{"compound": "Sc2GeSiO7", "space_group": "Cm, no. 8", "system": "biaxially strained by +0.8% in the (010) plane", "method": "HSE06", "calculated smallest direct gap [eV]": 6.521}
{"compound": "SnSi7Ge8", "space_group": "P-4m2, no. 115", "method": "PBE0@PBE", "calculated smallest direct gap [eV]": 1.427}
{"compound": "Ge4Te3Se", "system": "sheet", "method": "LDA", "calculated smallest direct gap [eV]": 0.923}
{"compound": "Ba2SrSn3O9", "space_group": "P4/mmm, no. 123", "method": "HSE06@PBE", "calculated smallest direct gap [eV]": 3.347}
{"compound": "CsCl-type cesium auride", "method": "B3LYP", "calculated smallest direct gap [eV]": 2.651}
{"compound": "Sn3PO4F3", "space_group": "R3, no. 146", "system": "biaxially strained by -1% in the (0001) plane", "method": "PBE", "calculated smallest direct gap [eV]": 3.968, "experimental value": "Sn3PO4F3 (R3): optical gap 4.31 eV (at room temperature, by diffuse reflectance, on a powder)"}
{"compound": "SnGe5N8", "space_group": "R-3m, no. 166", "system": "biaxially strained by -0.8% in the (11-20) plane", "method": "HSE06@PBE", "calculated smallest direct gap [eV]": 2.698}
{"compound": "Sr3Zr2O7", "space_group": "I4/mmm", "method": "PBEsol+U", "calculated smallest direct gap [eV]": 3.290}
{"compound": "InGaAl2Sb4", "space_group": "Pmm2", "system": "at 2 GPa", "method": "r2SCAN+D4", "calculated smallest direct gap [eV]": 1.104}
{"compound": "KYSn2O6", "space_group": "P4/mmm, no. 123", "method": "r2SCAN", "calculated smallest direct gap [eV]": 3.107}
{"compound": "Bi4Sb2Te9", "space_group": "C2/m, no. 12", "system": "uniaxial strain ∥ [010]: -1.5%", "method": "B3LYP", "calculated smallest direct gap [eV]": 0.743}
{"compound": "Al2S3", "space_group": "R-3c", "method": "r2SCAN", "calculated smallest direct gap [eV]": 3.178, "experimental value": "Al2S3 (P61): band gap 4.1 eV"}
{"compound": "sinoite (disilicon dinitride oxide)", "system": "biaxially strained by +1% in the (001) plane", "method": "GW (G0W0 from PBE)", "calculated smallest direct gap [eV]": 6.816}
{"compound": "RbTlPtI6", "space_group": "F-43m, no. 216", "system": "at the lattice parameters of RbKPtI6", "method": "PBE", "calculated smallest direct gap [eV]": 0.295}
{"compound": "In2AlP3", "space_group": "P3m1, no. 156", "system": "biaxially strained by +1% in the (11-20) plane", "method": "GW (G0W0 from PBE)", "calculated smallest direct gap [eV]": 1.508}
{"compound": "CuAu-ordered Ga2AsSb", "space_group": "P-4m2, no. 115", "method": "HSE06", "calculated smallest direct gap [eV]": 0.664, "experimental value": "GaAs0.5Sb0.5 (alloy, F-43m): band gap 0.81 eV"}
{"compound": "Pb2STe", "space_group": "P3m1", "method": "GW (G0W0 from PBE)", "calculated smallest direct gap [eV]": 0.412}
{"compound": "BiNbS2Se2", "system": "sheet, +3% biaxial strain in its plane", "method": "HSE06@PBE", "calculated smallest direct gap [eV]": 1.320}
{"compound": "Cd2STe", "space_group": "P3m1, no. 156", "method": "HSE06", "calculated smallest direct gap [eV]": 0.844}
{"compound": "W4S7Se", "space_group": "P3m1, no. 156", "system": "uniaxial strain ∥ [11-20]: -3%", "method": "GFN1-xTB (tight binding)", "remark": "doubtful: it relaxed to a cell whose proportions differ from the given one's by over 8%", "calculated smallest direct gap [eV]": 1.601}
{"compound": "LaLuO3 (lanthanum lutetium oxide)", "space_group": "C2/m, no. 12", "method": "HSE06@PBE", "calculated smallest direct gap [eV]": 5.783, "experimental value": "LaLuO3 (perovskite, Pnma): optical gap 5.6 eV"}
{"compound": "Al4TeSeS2", "space_group": "P3m1, no. 156", "system": "uniaxial strain ∥ [1-100]: -1.5%", "method": "r2SCAN+rVV10", "calculated smallest direct gap [eV]": 1.495}
{"compound": "SrCaTi2O6", "space_group": "Cmcm, no. 63", "system": "biaxially strained by -1% in the (001) plane", "method": "PBE0", "calculated smallest direct gap [eV]": 4.241}
{"compound": "Ge3Si3N8", "space_group": "Imm2, no. 44", "method": "PBE0@PBE", "calculated smallest direct gap [eV]": 4.126}